DyGa (Cmcm): calculated and measured properties

Volume: calculated: DFT (PBE) 24.02 Å³/atom; r2SCAN+rVV10 23.33 Å³/atom; r2SCAN meta-GGA 23.63 Å³/atom | expt.: 24.02 Å³/atom (diffraction)